First-principles data

Q: What does r²SCAN give for ordered InAs0.25P0.75 in P-43m, No. 215?
A: The shear modulus (Hill average) is 33.19 GPa, the Young's modulus (Hill average) is 85.17 GPa, the elastic constant C11 is 94.15 GPa, the elastic constant C12 is 51.11 GPa and the elastic constant C44 is 44.37 GPa.

Q: What does MACE-MPA-0 (machine-learned potential) give for Zr3Ti3MoN7 in Cm, No. 8?
A: The shear modulus (Hill average) is 107.6 GPa, the Young's modulus (Hill average) is 282.3 GPa, the Poisson's ratio (Hill average) is 0.312, the longitudinal speed of sound in a polycrystal is 7.691 km/s, the transverse speed of sound in a polycrystal is 4.023 km/s and the elastic Debye temperature is 604.2 K.

Task: estimate the PBEsol result for PbSi2N4 in P2_1/m, No. 11.
Answer: shear modulus (Hill average) 47.49 GPa, Young's modulus (Hill average) 130.3 GPa, Poisson's ratio (Hill average) 0.372, longitudinal speed of sound in a polycrystal 6.313 km/s and transverse speed of sound in a polycrystal 2.850 km/s

Q: What does SevenNet-l3i5 (machine-learned potential) give for HfGeO4 in I-4m2, No. 119?
A: The shear modulus (Hill average) is 55.44 GPa, the Young's modulus (Hill average) is 149.7 GPa, the elastic constant C11 is 283.7 GPa, the elastic constant C12 is 86.62 GPa, the elastic constant C13 is 130.2 GPa and the elastic constant C33 is 240.8 GPa.

Task: estimate the SevenNet-l3i5+D3(BJ) (machine-learned potential) result for Ag2CdGeSe4 in I-42m, No. 121.
Answer: shear modulus (Hill average) 9.04 GPa, Young's modulus (Hill average) 25.64 GPa, elastic constant C11 58.16 GPa, elastic constant C12 50.39 GPa, elastic constant C13 47.38 GPa and elastic constant C33 63.43 GPa

Q: What does MACE-MPA-0 (machine-learned potential) give for Ni2AuSb in Fm-3m?
A: The shear modulus (Hill average) is 8.58 GPa, the Young's modulus (Hill average) is 25.21 GPa, the elastic constant C11 is 142.4 GPa, the elastic constant C12 is 134.9 GPa, the elastic constant C44 is 14.80 GPa and the Poisson's ratio (Hill average) is 0.469.

Task: estimate the PBE+rVV10L result for zinc-blende GaP in F-43m.
Answer: shear modulus (Hill average) 51.15 GPa, Young's modulus (Hill average) 126.4 GPa, elastic constant C11 127.3 GPa, elastic constant C12 55.61 GPa and elastic constant C44 64.91 GPa
When it is measured, the shear modulus is 56.5 GPa, the Young's modulus is 142.9 GPa (zincblende, isotropic polycrystal average), the C11 is 140 GPa, the C12 is 63 GPa (zincblende) and the C44 is 70.47 GPa (single crystal, 300 K).

Task: estimate the MACE-MPA-0 (machine-learned potential) result for Sr2NbZrO6 in P4/mmm, No. 123.
Answer: shear modulus (Hill average) 77.58 GPa, Young's modulus (Hill average) 200.1 GPa, Poisson's ratio (Hill average) 0.290, longitudinal speed of sound in a polycrystal 7.015 km/s, transverse speed of sound in a polycrystal 3.816 km/s and elastic Debye temperature 523.5 K

Task: estimate the MACE-MPA-0 (machine-learned potential) result for ordered Mg0.5Zn0.5O in P3m1, No. 156.
Answer: shear modulus (Hill average) 43.37 GPa, Young's modulus (Hill average) 116.7 GPa and energy relative to the Pmc21 structure 4.60 meV/atom

Q: What does SevenNet-0 (machine-learned potential) give for Hf3Pd2Si3 in Cmcm, No. 63?
A: The shear modulus (Hill average) is 41.57 GPa, the Young's modulus (Hill average) is 114.7 GPa, the Poisson's ratio (Hill average) is 0.380, the longitudinal speed of sound in a polycrystal is 4.560 km/s, the transverse speed of sound in a polycrystal is 2.008 km/s and the elastic Debye temperature is 263.7 K.

Q: What does SevenNet-0 (machine-learned potential) give for ZnAl2O4 spinel?
A: The shear modulus (Hill average) is 89.61 GPa, the Young's modulus (Hill average) is 231.7 GPa, the elastic constant C11 is 261.1 GPa, the elastic constant C12 is 148.7 GPa, the elastic constant C44 is 122.5 GPa and the Poisson's ratio (Hill average) is 0.293.
When it is measured, the shear modulus is 95.1 GPa (gahnite, Voigt-Reuss-Hill average, Brillouin scattering), the Young's modulus is 242 GPa (spinel, ceramic, fully dense), the C11 is 295 GPa (spinel, single crystal, 298 K, Brillouin scattering), the C12 is 163 GPa (spinel, single crystal, 298 K, Brillouin scattering) and the C44 is 139 GPa (spinel, single crystal, 298 K, Brillouin scattering).

Task: estimate the LDA result for Ge3STe2 in I4/mmm, No. 139.
Answer: shear modulus (Hill average) 44.32 GPa, Young's modulus (Hill average) 107.0 GPa, elastic constant C11 119.0 GPa, elastic constant C12 57.84 GPa, elastic constant C13 7.97 GPa and elastic constant C33 163.5 GPa

Q: What does MACE-MPA-0 (machine-learned potential) give for ZnGeN2 in R3m, No. 160?
A: The shear modulus (Hill average) is 76.49 GPa, the Young's modulus (Hill average) is 195.5 GPa, the elastic constant C11 is 278.4 GPa, the elastic constant C12 is 92.99 GPa, the elastic constant C13 is 69.50 GPa and the elastic constant C33 is 301.0 GPa.

Q: What does SevenNet-0 (machine-learned potential) give for ordered Hf0.5Ti0.5WSi2 in Pmm2, No. 25?
A: The shear modulus (Hill average) is 47.54 GPa, the Young's modulus (Hill average) is 131.9 GPa, the Poisson's ratio (Hill average) is 0.388, the longitudinal speed of sound in a polycrystal is 5.249 km/s, the transverse speed of sound in a polycrystal is 2.249 km/s and the elastic Debye temperature is 302.8 K.

Q: What does PET-MAD-S 1.6 (machine-learned potential) give for AgPd6AuSn4 in P-3m1, No. 164?
A: The shear modulus (Hill average) is 23.31 GPa, the Young's modulus (Hill average) is 65.57 GPa, the elastic constant C11 is 169.8 GPa, the elastic constant C12 is 107.9 GPa, the elastic constant C13 is 79.13 GPa and the elastic constant C33 is 181.8 GPa.

Task: estimate the LDA result for rock-salt GeTe.
Answer: shear modulus (Hill average) 46.87 GPa, Young's modulus (Hill average) 111.4 GPa, elastic constant C11 179.7 GPa, elastic constant C12 -0.31 GPa and elastic constant C44 29.31 GPa
In the lab, GeTe (R3m) shows a shear modulus of 20 GPa (resonant ultrasound spectroscopy at room temperature) and a Young's modulus of 50.9 GPa (resonant ultrasound spectroscopy at room temperature).

Task: estimate the PET-MAD-S 1.6 (machine-learned potential) result for PtAgCuAl in Pmmm, No. 47.
Answer: shear modulus (Hill average) 54.58 GPa and Young's modulus (Hill average) 145.4 GPa

Task: estimate the MACE-MPA-0 (machine-learned potential) result for Cu2MgSiSe4 in P-3m1.
Answer: shear modulus (Hill average) 12.37 GPa, Young's modulus (Hill average) 34.01 GPa, elastic constant C11 49.88 GPa, elastic constant C12 24.29 GPa, elastic constant C13 37.23 GPa and elastic constant C33 179.1 GPa

Task: estimate the GFN1-xTB (tight binding) result for Ga4AlAs5 in Imm2.
Answer: shear modulus (Hill average) 28.33 GPa and Young's modulus (Hill average) 72.35 GPa

Q: What does MACE-MPA-0 (machine-learned potential) give for Nb2IrCo5 in Amm2, No. 38?
A: The shear modulus (Hill average) is 103.9 GPa, the Young's modulus (Hill average) is 274.4 GPa, the Poisson's ratio (Hill average) is 0.321, the longitudinal speed of sound in a polycrystal is 5.997 km/s, the transverse speed of sound in a polycrystal is 3.079 km/s and the elastic Debye temperature is 439.6 K.

Task: estimate the PET-OMat-S (machine-learned potential) result for Lu5Sn3 in P6_3/mcm, No. 193.
Answer: shear modulus (Hill average) 48.10 GPa, Young's modulus (Hill average) 117.5 GPa, elastic constant C11 146.2 GPa, elastic constant C12 45.72 GPa, elastic constant C13 33.84 GPa and elastic constant C33 120.0 GPa

Q: What does PET-OMat-S (machine-learned potential) give for InAuSb2 in P3m1, No. 156?
A: The shear modulus (Hill average) is 6.70 GPa, the Young's modulus (Hill average) is 19.10 GPa, the elastic constant C11 is 49.93 GPa, the elastic constant C12 is 38.36 GPa, the elastic constant C13 is 36.08 GPa and the elastic constant C33 is 69.59 GPa.

Q: What does MACE-MPA-0 (machine-learned potential) give for Pd3In5Al in P3m1, No. 156?
A: The shear modulus (Hill average) is 21.19 GPa, the Young's modulus (Hill average) is 57.88 GPa, the elastic constant C11 is 104.2 GPa, the elastic constant C12 is 58.44 GPa, the elastic constant C13 is 54.06 GPa and the elastic constant C33 is 104.6 GPa.

Q: What does MACE-MPA-0 (machine-learned potential) give for TiMoCo6 in P-6m2, No. 187?
A: The shear modulus (Hill average) is 90.20 GPa, the Young's modulus (Hill average) is 234.7 GPa, the elastic constant C11 is 342.1 GPa, the elastic constant C12 is 139.6 GPa, the elastic constant C13 is 115.0 GPa and the elastic constant C33 is 348.4 GPa.